DFT results

crystal, symmetry, case, theory, remark, result, experiment
CdF₂, -, "neutral Cd monovacancy in a sheet, in the fluorine-rich limit, using a cell of 36 atoms", revPBE+D3(BJ), doubtful: it includes the strain energy of another functional's geometry, formation energy 1.54 eV, -
hP12-WB₂, "P6₃/mmc, #194", "Ta-on-W substitution, 25% Ta doping", PBE, -, density of states within about 0.4 eV of the Fermi level 0.266 states/eV per atom, -
CSi₃, "P-4m2, #115", -, PBEsol, -, volume 14.6 Å³ per atom, -
SnSi, "I-4m2, #119", "(100) facet, 10.7-Å-thick slab", PBE, -, mean distance to the nearest neighbour 2.745 Å; distance between the film's outermost nuclei 8.202 Å; shortest distance between two atoms 2.715 Å, -
LuNi2B2C, I4/mmm, "(100) surface, 6.8 Å film", WC, doubtful: it includes the strain energy of another functional's geometry, surface energy 2.55 J/m², -
Sn₂GeSi, "R3m, #160", "Sb-on-Sn substitution (next to 1 Si and 3 Sn), substitution level 1/14", r2SCAN, -, density of states within about 0.4 eV of the Fermi level 0.172 states/eV per atom, -
Cd5S4Se, R3m, "(11-20) surface, 6.3 Å film", PET-OMAD-S (machine-learned potential), -, surface energy 0.43 J/m², -
CSi2N4, P21/m, "(010) surface, 5.5 Å film", HSE06@PBE, -, calculated band gap 3.83 eV, -
CaHF, "F-43m, #216", "(110) facet, 7.6-Å-thick slab", PBE, -, electron affinity 0.98 eV, -
layered hexagonal AlN, "P6₃/mmc, #194", -, PBEsol, -, calculated widest gap near the Fermi level 3.190 eV; calculated gap between filled and empty levels 3.190 eV, "AlN (phase not stated): band gap 6.2 eV (extrapolated to 0 K, Varshni fit)"
Zr₂VN₃, "P-3m1, #164", "Sn-on-Zr substitution, 12.5% Sn doping", LAK, doubtful, density of states within about 0.4 eV of the Fermi level 0.447 states/eV per atom, -
HfPtSSe₃, "Cm, #8", "2D slab, 1L nanosheet", HSEsol, -, calculated band gap 1.25 eV, -
LiPdAl2, Fm-3m, "Ni substituting for Pd, 12.5% Ni", r2SCAN, -, lattice constant a 6.031 Å; mean distance from the doped site to its 8 nearest neighbours 2.536 Å; change in volume per atom -1.349 %, -
PbZnS₂, "Cm, #8", "(010) facet, 3.8-Å-thick slab", PET-OMAD-S (machine-learned potential), "doubtful: the cells may differ in a second way, such as a distortion that only some of them made, so their differences needn't come from the stated change", surface energy 0.09 J/m², -
matlockite (PbFCl), P4/nmm, -, HSE06, -, calculated band gap 4.53 eV, "optical gap 4.59 eV (single crystal, transmission edge)"
TiMoSe₄, "P-6m2, #187", "As-on-Se substitution (next to 3 Mo), 25% As doping", RPBE, -, density of states within about 0.4 eV of the Fermi level 0.630 states/eV per atom, -